tetragonal Sr2NiMoO6; r2SCAN+rVV10; magnetic moment: 0.00 μB per atom
TbRhIn5 (P4/mmm); DFT (r2SCAN); V/N: 22.8 Å³/atom; vs observed: volume 22.48 Å³/atom (293 K, diffraction)